DFT results

At the MACE-MPA-0 (machine-learned potential) level, monoclinic Nb3TaN4 (C2) shows an enthalpy of formation of -0.99 eV atom⁻¹.
At the optB88-vdW level, monoclinic SnSi2N4 (P2_1/m) shows an enthalpy of formation of -0.61 eV atom⁻¹.
According to PBE, NbZrWN3 (I4mm) has an enthalpy of formation of -0.80 eV atom⁻¹.
At the PBEsol level, orthorhombic WNb2TaO8 (Cmm2) shows an enthalpy of formation of -2.46 eV atom⁻¹.
According to PET-MAD-S 1.6 (machine-learned potential), monoclinic Sn8S3Se5 (C2/m) has an enthalpy of formation of -0.42 eV atom⁻¹.
According to PBE+U, NaAg2MnF6 (P21/c) has an enthalpy of formation of -2.22 eV atom⁻¹.
According to PBEsol, tetragonal MoWSe6 (P4mm) has an enthalpy of formation of 0.20 eV atom⁻¹.
According to MS2, cubic InTlLi2 (F-43m) (remark: doubtful: it includes the strain energy of another functional's geometry) has an enthalpy of formation of -0.26 eV atom⁻¹.
According to MACE-MPA-0 (machine-learned potential), tetragonal Ti2Ge2TeO (P4mm) has an enthalpy of formation of -0.73 eV atom⁻¹.
At the PBE level, Ir4AlGa3 (Im-3m) shows an enthalpy of formation of -0.50 eV atom⁻¹.
At the optB88-vdW level, C54 TiGe2 shows an enthalpy of formation of -0.35 eV atom⁻¹.
At the PBEsol level, trigonal Ge3Si2C3 (P3m1) shows an enthalpy of formation of 0.45 eV atom⁻¹.
At the PBE+U level, rhombohedral Fe6LuKO8 (R-3) shows an enthalpy of formation of -1.79 eV atom⁻¹.
At the r2SCAN level, trigonal Pb2Si4C3Ge3 (P3m1) shows an enthalpy of formation of 0.61 eV atom⁻¹.
At the r2SCAN level, hexagonal CSiO4 (P-6m2) shows an enthalpy of formation of -1.75 eV atom⁻¹.
At the PBEsol level, half-Heusler SnAuEr (F-43m) shows an enthalpy of formation of -0.84 eV atom⁻¹.
According to PBE+U, elpasolite GdNaCs2Cl6 has an enthalpy of formation of -2.53 eV atom⁻¹. Experimentally, it has a formation enthalpy of -2380 kJ/mol (ideal cryolite (elpasolite), cubic, single crystal, 298 K, solution calorimetry with thermochemical cycle).
According to r2SCAN, Heusler-type Mn3Si (remark: doubtful: it includes the strain energy of another functional's geometry) has an enthalpy of formation of -0.12 eV atom⁻¹. Experiment gives it a formation enthalpy of -25.6 kcal/mol (298 K).
At the TPSS level, monoclinic Zn4HgS3Se2 (Cm) (remark: doubtful: it includes the strain energy of another functional's geometry) shows an enthalpy of formation of -0.57 eV atom⁻¹.
According to PBEsol, rhombohedral Sc3YSb4 (R-3m) has an enthalpy of formation of -1.03 eV atom⁻¹.
At the MACE-MPA-0 (machine-learned potential) level, tetragonal NbScBa2O6 (P4/mmm) shows an enthalpy of formation of -3.17 eV atom⁻¹.
At the PBEsol level, Li3Ga (Fm-3m) shows an enthalpy of formation of -0.21 eV atom⁻¹.
At the PET-OMat-S (machine-learned potential) level, orthorhombic In7P5As2 (Imm2) (Imm2 order with 43% unlike pairs) shows an enthalpy of formation of -0.23 eV atom⁻¹.
At the PET-MAD-S 1.6 (machine-learned potential) level, monoclinic MgSb2 (P2_1/m) (remark: doubtful: it relaxed to a cell whose proportions differ from the given one's by over 8%) shows an enthalpy of formation of -0.11 eV atom⁻¹.